DFT results

Ga2 In1 P3 [Cc] | HSE06 | theoretical band gap: 2.24 eV
Li4 O5 Sc2 [R3m] | HSE06 | theoretical band gap: 4.32 eV
Ca6 Pd5 [I4/mmm] | r2SCAN | theoretical band gap: 0.00 eV
HfGe2O6 [C2/c] | HSE06 | theoretical band gap: 5.99 eV
Mg1 O4 Ti2 [R3m] | r2SCAN | theoretical band gap: 0.00 eV
Ag1 Co1 Sc2 Sn2 [P3m1] | r2SCAN+rVV10 | theoretical band gap: 0.00 eV
Cl6 Li3 Sm1 [R3] | HSE06 (remark: 4f levels left out) | theoretical band gap: 6.28 eV
Ge3 Pt1 [Cmce] | r2SCAN | theoretical band gap: 0.00 eV
C3 Ge1 Hf8 N16 [P-3m1] | r2SCANh | theoretical band gap: 2.84 eV
LiCl [P63mc] | HSE06 | theoretical band gap: 7.35 eV [measured: LiCl (NaCl structure, Fm-3m): band gap = 9.4 eV]
Ge5 Si2 Y4 [C222<sub>1</sub>] | r2SCAN | theoretical band gap: 0.00 eV
MgCd2Se2S [Cmc21] | DD-RSH-CAM with spin-orbit coupling | theoretical band gap: 3.08 eV
Al2GeTe [I-42d] | evGW0 | theoretical band gap: 1.93 eV
ordered LiTe<sub>0.5</sub>S<sub>1.5</sub> [P2<sub>1</sub>/c] | r2SCAN+rVV10 | theoretical band gap: 1.18 eV [measured: optical gap = 1.95 eV (at an unstated temperature, from the optical absorption spectrum)]
Cu1 Ge1 In1 Se4 [I-4] | HSE06 | theoretical band gap: 1.58 eV [measured: Cu1 Ge1 In1 Se4 (tetragonal): band gap = 1.26 eV]
Rb1 S2 Sb1 [P-1] | HSE06 | theoretical band gap: 2.69 eV
Rb2 Te3 [Pnma] | an optimally tuned hybrid with spin-orbit coupling | theoretical band gap: 1.75 eV
InGaSb2 [I-42d] | HSE06 | theoretical band gap: 0.47 eV [measured: Ga0.5In0.5Sb (alloy, F-43m): band gap = 0.34 eV]
Ba8 Co1 Nb7 O28 [Cm] | HSE06 | theoretical band gap: 2.28 eV
ordered Sr<sub>0.75</sub>Ca<sub>0.25</sub>TiO<sub>3</sub> [Pm] | HSE06 | theoretical band gap: 3.63 eV
zinc-blende PbTe [F-43m] | HSEsol | theoretical band gap: 0.81 eV [measured: PbTe (phase not stated): band gap = 0.3 eV (300 K, direct, at L point)]
PbSb2O6-type CaSb<sub>2</sub>O<sub>6</sub> [P-31m] | HSE06 | theoretical band gap: 4.74 eV [measured: band gap = 3.6 eV (layered structure)]
ordered VSe<sub>1.5</sub>S<sub>0.5</sub> [P-6m2] | r2SCAN+rVV10 | theoretical band gap: 0.00 eV
ordered Ge<sub>0.5</sub>Si<sub>0.5</sub>O<sub>2</sub> [P3<sub>1</sub>21] | r2SCAN | theoretical band gap: 5.27 eV
Cs3Mg2Cl7 [I4/mmm] | evGW0 | theoretical band gap: 8.28 eV
Cl2 O2 W1 [Pmc2<sub>1</sub>] | HSE06 | theoretical band gap: 3.26 eV [measured: Cl2 O2 W1 (Cc): band gap = 2.8 eV (UV-vis diffuse reflectance)]
C1 Cr3 Mo3 [Fd-3m] | PBEsol | theoretical band gap: 0.00 eV
Pb31 Se32 V1 [Pm-3m] | HSE06 | theoretical band gap: 0.62 eV
HfGeO4 [I41/a] | HSE06 | theoretical band gap: 6.18 eV
Al1 O5 Ti2 [Cmcm] | HSE06 | theoretical band gap: 1.56 eV
Ag1 Cu1 Hg1 Sn1 Te4 [I-4] | HSE06 | theoretical band gap: 0.32 eV
Al2 Ga2 Ge1 O8 [C2/m] | HSE06 | theoretical band gap: 4.92 eV